Heusler CuNi₂Sn, under 4 GPa pressure by optB88-vdW -> V/N 13.1 Å3/atom [experiment: CuNi2Sn (Fm-3m) at ambient pressure: volume 13.05 Å³/atom (diffraction)]
Pb3CdSe4 (space group I4/mmm), at 8 GPa by DFT-r2SCAN -> V/N 24.9 Å3/atom